formula; space group; case; functional; remark; result; measured
SnSrTe2; No. 8; -; HSE06 hybrid DFT; -; average nearest-neighbor distance at the 6-coordinate Te site 3.304 Å; -
WRuCu2; I-4m2; -; HSE06 hybrid DFT; -; calculated E_g 0.00 eV; -
high-pressure clinoenstatite (MgSiO3); No. 15; -1.5% biaxial strain in the (001) plane; DFT (PBEsol); -; volume per atom 9.9 A^3/atom; unstrained MgSiO3 (Pbca): volume = 10.41 Å³/atom (diffraction)
Al4NiRhRu2; No. 25; -; r2SCAN meta-GGA; -; "lattice constant a 3.009 Å; cell parameter along the b axis 4.134 Å; unit cell dimension c 8.298 Å; volumetric mass density 7.590 g/cc; mean nearest-neighbor separation 2.522 Å; minimum first-shell distance around Rh 2.502 Å"; -
InAl2GaAs2Sb2; Pm; -; DFT (PBEsol); -; "Voigt–Reuss–Hill shear modulus 29.22 GPa; E_VRH 74.82 GPa; maximum zone-centre vibrational frequency of the computational cell 350.1 cm^-1; mixing energy relative to InGa3As2Sb2 and InAl3As2Sb2 in the Pm structure 3.419 meV atom⁻¹; Voigt-Reuss-Hill Poisson ratio ν_VRH 0.280; calculated Vickers hardness (empirical relation) 4.412 GPa"; -
BeZnSe2; No. 122; -; SG4; -; volume per atom 19.3 A^3/atom; -
GaNb; No. 63; -1% biaxial strain in the (010) plane; HSE06 hybrid DFT; -; "average Fermi velocity 4.860 10⁵ m/s; energy relative to the unstrained structure 3.530 meV atom⁻¹; avg. in-plane stress (+ = tension) -3.456 GPa"; -
PbCa2SrTe4; No. 10; -; r2SCAN-L; doubtful; electron effective mass m* 0.42 m_0; -
MoCaB4; No. 191; -; SevenNet-0 (machine-learned potential); -; "C44 90.37 GPa; Voigt-Reuss-Hill Poisson ratio ν_VRH 0.259; v_L (polycrystal) 7.462 km/s; v_t (polycrystal) 4.255 km/s; θ_D from elastic constants 650.0 K"; -
Ti4MoV3C4; R3m; -; SG4; -; volume per atom 11.9 A^3/atom; -
TiNbTa; No. 74; -; DFT (PBEsol); -; θ_D from elastic constants 260.1 K; TiNbTa (alloy, Im-3m): Debye temperature = 222 K (calorimetric, T³ term of normal-state heat capacity)
YScP2; R-3m; -; SCAN+rVV10; -; electronic density of states near the Fermi level (within about 0.2 eV) 0.098 states/eV per atom; -
AlGaNP; No. 31; -; r2SCAN meta-GGA; -; θ_D from elastic constants 552.6 K; -
Mg3BN3; No. 123; -; DFT (PBEsol); -; "wavenumber of the lowest-lying optical phonon at the Brillouin zone centre (negative if imaginary) 145.3 cm^-1; orientation-averaged phonon thermal conductivity at 300 K 15.90 W/(m K); lattice thermal conductivity perpendicular to the c axis at 300 K 17.92 W/(m K); κ_ph ∥ c at 300 K 11.87 W/(m K); direction-averaged lattice contribution to the thermal conductivity at 300 K with every element isotopically pure 16.37 W/(m K)"; -
Cu2YGaS4; I-4; on the lattice of Cu2InGaS4; SCAN; -; calculated minimum direct energy gap 1.743 eV; -
RbBC; No. 194; -; TM; -; "reflectance at 589 nm 24.97 %; refractive index at 589 nm 2.195; k (589 nm) 1.222; refractive index at 193 nm 1.934; k (193 nm) 0.821"; -
NbW2B2; No. 127; -; HSE06 hybrid DFT; -; ΔH_f -0.41 eV atom⁻¹; -
CrCuO2; No. 63; at 4.5 GPa; DFT (PBEsol); -; "maximum zone-centre vibrational frequency of the computational cell 740.0 cm^-1; highest spin magnetic moment among all atomic sites 2.334 μB"; CrCuO2 (R-3m): ordered moment = 2.8 μB (for Cr, give or take 0.2, the largest moment of an elliptical helix, at 5 K, by neutron diffraction, on a single crystal)
C40 CrSi2; No. 180; -; DFT (PBEsol); -; bulk modulus K 211 GPa; bulk modulus = 172 GPa (single crystal)
ordered SnS1.75Se0.25; No. 160; at 6 GPa; HSE06 hybrid DFT; -; calculated minimum direct energy gap 1.596 eV; -
ZnAg2Pd2; No. 139; -; r2SCAN-L; -; ΔH_f -0.29 eV atom⁻¹; -
CuCa2O3; No. 71; on the lattice of Sr2CuO3; r2SCAN meta-GGA; -; "mean nearest-neighbor separation 2.136 Å; average nearest-neighbor distance at the 7-coordinate Ca site 2.592 Å"; -
AlPtAuMg; No. 216; -; DFT (PBEsol); -; bulk modulus K 142 GPa; -
NbIrSn; F-43m; -; PET-OMAD-S (machine-learned potential); -; volume per atom 19.6 A^3/atom; -